Q: What does DFT-PBE give for In2NAs [P-4m2, No. 115]?
A: The volume is 22.1 Å³/atom.

Q: What does DFT-PBEsol give for OsSnSe [Pmn21]?
A: The formation energy is -0.10 eV/atom.

Q: What does DFT-PBE give for ReFePdNi5 [P4/mmm]?
A: The net magnetic moment is 0.60 μB/atom.

Task: estimate the DFT-PBE result for NiCu4 [C2/m, No. 12] ((001)-plane biaxial strain: +1.5%).
Answer: volume 11.8 Å³/atom

Q: What does DFT-PBEsol give for orthorhombic ruthenium diboride ((001)-plane biaxial strain: +1.6%) (remark: without LO-TO splitting)?
A: The highest zone-center phonon frequency is 778 cm-1.

Q: What does DFT-PBE give for cubic cesium lead bromide?
A: The volume is 43.3 Å³/atom.
In the lab, CsPbBr3 (Pm-3m) shows a volume of 40.45 Å³/atom (diffraction).

Q: What does DFT-PBE give for SiO2 [Ima2] (+2.25% biaxial strain in the (100) plane, other dimensions held)?
A: The mean electron effective mass is 1.20 m_e.
Measurements on SiO2 (amorphous) find an electron mass of 0.5 m_e (film, tunnelling effective mass, thermally grown thin oxide, Fowler-Nordheim tunnelling).

Task: estimate the DFT-HSE06 result for ZnCdGe2O6 [R3, No. 146].
Answer: computed band gap 3.40 eV